Calculated properties

Measurements on SrNiF6 (R-3m) find a volume of 12.02 Å³/atom (diffraction). When SrNiF6 (R-3m) is calculated with DFT-LDA, the V/N is 11.3 Å3/atom. We ran HSE06 hybrid DFT on Al5PAs2Sb2 (Imm2) and found that its V/N is 24.8 Å3/atom.